| Crystal | Symmetry | Case | Method | Remark | Result | experiment |
|---|---|---|---|---|---|---|
| Si3GeSn2(100) | Imm2 | d_slab = 8.2 Å, hydrogen termination | HSE06@PBE | - | calculated E_g 1.5 eV | - |
| wurtzite GaAs(11-20) | - | film 6.0 angstroms in thickness | Tersoff (force field) | - | specific surface energy 0.9 J m⁻² | GaAs (zinc-blende, F-43m): surface energy = 0.86 J/m² ((110) face) |
| AlBAs2(11-20) | R3m | film 13.0 angstroms in thickness | GGA-PBE | - | ionisation energy 4.8 eV | - |
| Hf2Zr3S10 | - | sheet | GGA-PBE | - | CBM depth below vacuum 5.2 eV | - |
| Sn4SO3 | - | two-dimensional structure | GGA-PBEsol | - | formation enthalpy -0.9 eV per atom | - |
| Cd5STe4 | Cm | - | GGA-PBEsol | doubtful: the gap is so narrow that the bands may be inverted | electron effective mass m* 0.05 m0 | - |
| CaB3C3 | R3m | - | GGA-PBEsol | - | lattice parameter a 6.521 Å; lattice constant c 5.654 Å | - |
| brookite (TiO2) | - | (010) surface plane, film 9.2 angstroms in thickness | GGA-PBEsol | - | calculated minimum vertical band gap 2.618 eV | bulk TiO2 (brookite, Pbca): band gap = 3.2 eV (direct) |
| BiSb3Se6 | - | sheet | GGA-PBEsol | - | calculated widest DOS gap near the Fermi level E_F 0.513 eV; calculated occupied-unoccupied gap 0.513 eV | - |
| Li2ZrN2(10-11) | P-3m1 | film 7.5 angstroms in thickness | HSE06@PBE | - | calculated E_g 2.2 eV | - |
| Ga2AlPAs2(010) | Imm2 | film 5.9 angstroms in thickness | r²SCAN | - | ionisation energy 5.7 eV | - |
| MnZnS2 | P4/mmm | Fe on the Mn site, 1/8 substitution | LDA | - | lattice parameter a 3.454 Å; lattice constant c 4.960 Å; average distance from the dopant site to its 6 nearest neighbors 2.410 Å; volume change per atom -0.520 % | - |
| SnGe3 | P-3m1 | In on the Ge site (site 2 of 3), 1/24 substitution | GGA-PBEsol | - | ΔE_sub 0.6 eV | - |
| ScInN2 | Pmmn | (010) surface, 9.2 Å film | r²SCAN | - | average distance from each atom to its closest neighbor 2.248 Å; geometric slab thickness excluding atomic radii 6.941 Å; smallest interatomic separation 2.178 Å | - |
| Ga6AlIn5As3Sb9 | Cm | - | r²SCAN | - | formation enthalpy -0.3 eV per atom | - |
| MoSe2 | - | vanadium on the Mo site in a sheet, 25% V substitution | LDA | - | electron work function 5.5 eV | - |
| InGaN2 | R3m | - | HSE06+D4 | - | calculated E_g 1.3 eV | In0.5Ga0.5N (alloy, wurtzite, P63mc): band gap = 1.75 eV (film, 295 K, optical absorption) |
| 2H-WTe2 | P63/mmc | sheet, 2 layers | GGA-PBE | - | electron effective mass m* 0.46 m0 | - |
| W3MoSi8 | Pmmm | neutral W vacancy (site 2 of 2), cell size N_atoms = 24 | GGA-PBEsol | doubtful: the average over energy may be far from the value at the Fermi level itself, and can even change the other way | DOS within ~0.4 eV of E_F 0.156 states/eV per atom | - |
| GaAl2Sb3(010) | Cm | film 19.6 angstroms in thickness | GGA-PBE | - | ionisation energy 4.6 eV | - |
| Hf2TaNb2C5 | C2/m | - | PET-OMat-S (machine-learned potential) | - | formation enthalpy -0.8 eV per atom | - |
| B2 CoAl | Pm-3m | (110) surface, 4.0 Å film | GGA-PBE | - | specific surface energy 2.3 J m⁻² | - |
| Au3In(100) | Pmmn | film 7.1 angstroms in thickness | revPBE+D3 | doubtful: it includes the strain energy of another functional's geometry | specific surface energy 1.5 J m⁻² | - |
| zinc-blende SiGe | F-43m | - | GGA-PBEsol | - | V/N 21 Å³/atom | - |